We ran LDA+U on AgMnO2 (P63/mmc) and found that its density of states within about 0.2 eV of the Fermi level is 0.418 states/eV per atom, its spin polarisation near the Fermi level is 100 % and its largest spin moment on one atom is 3.978 μB.
We ran PBE0@PBE on ordered In$_{0.25}$Al$_{0.75}$As (Amm2) (-1.5% biaxial strain in the (010) plane) and found that its computed smallest direct gap is 2.436 eV.
When TaVSi (Pnma) is calculated with GGA-PBE, the volume is 14.7 Å³ per atom.
When CsCl-type CoAl is calculated with GGA-PBEsol, the volume is 11.2 Å³ per atom.
When Ni$_{2}$PCl (P$\bar{4}$m2) (+2% biaxial strain in the (001) plane) is calculated with GGA-PBE, the lowest optical phonon at the zone centre (negative if imaginary) is 109.0 cm⁻¹.
When Mg$_{3}$Hg$_{5}$S$_{7}$Se (P3m1) is calculated with MACE-MPA-0 (machine-learned potential), the shear modulus (Hill average) is 15.27 GPa, the Young's modulus (Hill average) is 41.53 GPa, the elastic constant C11 is 72.05 GPa, the elastic constant C12 is 43.04 GPa, the elastic constant C13 is 33.88 GPa and the elastic constant C33 is 79.18 GPa.
We ran GGA-PBEsol on In4Al2P5Sb (Pm) (-3% uniaxial strain along [001]) and found that its computed smallest direct gap is 0.402 eV.
We ran GGA-PBE on PbSi$_{5}$N$_{8}$ (R$\bar{3}$m) (remark: without LO-TO splitting) and found that its highest zone-center phonon frequency is 856 cm⁻¹.
When orthorhombic InS is calculated with GGA-PBEsol, the static dielectric constant is 18.5.
We ran GGA-PBE on an isolated sheet of WSSe (remark: doubtful) and found that its ionization potential is 5.06 eV.
When InGaAl4As6 (P3m1) is calculated with GGA-PBEsol, the hole mass (harmonic mean over directions) is 0.220 m_e.
When Ge$_{3}$Sn$_{2}$C$_{3}$ (P3m1) (+3.6% uniaxial strain along [0001]) is calculated with rev-vdW-DF2, the lattice constant a is 3.001 Å, the lattice constant c is 17.39 Å, the density is 6.015 g/cm³, the mean distance to the nearest neighbour is 2.071 Å, the shortest distance from Sn to its first shell of neighbours is 2.224 Å and the longest distance from Sn to its first shell of neighbours is 3.001 Å.
When CuAu-ordered GaP$_{0.5}$As$_{0.5}$ (-1% biaxial strain in the (001) plane) is calculated with HSE06@PBE, the computed smallest direct gap is 1.983 eV. Experimentally, GaP0.5As0.5 (alloy, F-43m) has a smallest direct gap of 2.04 eV (polycrystal, 1e+17 carriers per cm³, 300 K, electroreflectance).
When rutile GeO$_{2}$ is calculated with HSE06 hybrid DFT, the computed band gap is 3.89 eV. Experimentally, it has a band gap of 4.68 eV (rutile).
We ran PBEsol+D3 on MgZn3O4 (P3m1) (-0.8% biaxial strain in the (0001) plane) and found that its computed band gap is 1.30 eV. In the lab, MgZn3O4 (alloy, P63mc) shows a band gap of 3.83 eV (film, optical absorption).
When InGaPAs (P3m1) is calculated with PW91, the lowest optical phonon at the zone centre (negative if imaginary) is 53.86 cm⁻¹.
We ran GGA-PBEsol on Ba3HfTi2O9 (P4/mmm) (+6.75% shear strain between [100] and [001]) and found that its energy relative to the unstrained cell is 21.58 meV/atom and its shear stress is 7.761 GPa.
When TiSi$_{2}$O$_{6}$ (C222) (+2% uniaxial strain along [100], other dimensions held) is calculated with GGA-PBEsol, the computed smallest direct gap is 4.245 eV.
We ran GGA-PBEsol on MnFe$_{6}$Pt$_{2}$Pd (P4mm) (+1% uniaxial strain along [001], other dimensions held) and found that its mean distance to the nearest neighbour is 2.533 Å, its shortest distance from Mn to its first shell of neighbours is 2.401 Å and its longest distance from Mn to its first shell of neighbours is 2.403 Å.
When GeSi2N4 (Pm) (-3% biaxial strain in the (100) plane, other dimensions held) is calculated with GFN1-xTB (tight binding), the mean electron effective mass is 0.85 electron masses.
When RuRh (P2/m) is calculated with GGA-PBE, the volume is 13.9 Å³ per atom.
When WOS (P-6m2) is calculated with rev-vdW-DF2, the computed band gap is 0.00 eV.
We ran PBE+D3 on AlGaNAs (Pc) (on the lattice of AlGaNP) and found that its density of states within about 0.4 eV of the Fermi level is 0.137 states/eV per atom.
When Ba2FeNbO6 (P4/mmm) (+1.6% biaxial strain in the (110) plane) is calculated with GGA-PBEsol, the density of states within about 0.2 eV of the Fermi level is 0.250 states/eV per atom, the spin polarisation near the Fermi level is -46.25 %, the largest spin moment on one atom is 3.413 μB, the energy relative to the unstrained cell is 4.897 meV/atom and the mean in-plane stress, positive in tension is 3.926 GPa.
When AlSb (Pmmn) (-1.6% biaxial strain in the (100) plane) is calculated with SevenNet-0 (machine-learned potential) (remark: doubtful), the energy relative to the unstrained cell is 3.238 meV/atom and the mean in-plane stress, positive in tension is -1.334 GPa.
When ordered AlSe$_{0.75}$S$_{0.25}$ (Cm) is calculated with r2SCAN+D3(BJ), the formation energy is -0.87 eV per atom.
When HgTe (P3221) (-2.25% uniaxial strain along [1-100]) is calculated with r2SCAN meta-GGA, the computed band gap is 0.55 eV. Measurements on unstrained HgTe (F-43m) find a band gap of 0 eV (a semimetal, at an unstated temperature).
We ran SevenNet-0 (machine-learned potential) on Pb$_{6}$OSe$_{5}$ (C2/m) and found that its lowest optical phonon at the zone centre (negative if imaginary) is -99.19 cm⁻¹.
We ran PET-OMat-S (machine-learned potential) on MgPb$_{3}$Se$_{2}$Te$_{2}$ (P3m1) (remark: without LO-TO splitting) and found that its highest zone-center phonon frequency is 256 cm⁻¹.
We ran SevenNet-0+D3(BJ) (machine-learned potential) on HfPtS$_{4}$ (P2/m) (-0.75% biaxial strain in the (100) plane) and found that its energy relative to the unstrained cell is 0.806 meV/atom and its mean in-plane stress, positive in tension is -0.922 GPa.
When spinel MgSc$_{2}$Se$_{4}$ is calculated with GGA-PBEsol, the computed band gap is 1.00 eV. Experiment gives it an optical gap of 2.3 eV (a weak edge, below a stronger one near 2.8 eV, at 295 K, from a Tauc plot of absorption, on a powder).
When a sheet of BiSbTe3 (+1% biaxial strain in its plane) is calculated with GGA-PBEsol, the mean distance to the nearest neighbour is 3.021 Å, the height between the outermost atoms is 7.369 Å, the shortest distance from Bi to its first shell of neighbours is 3.066 Å and the longest distance from Bi to its first shell of neighbours is 3.207 Å.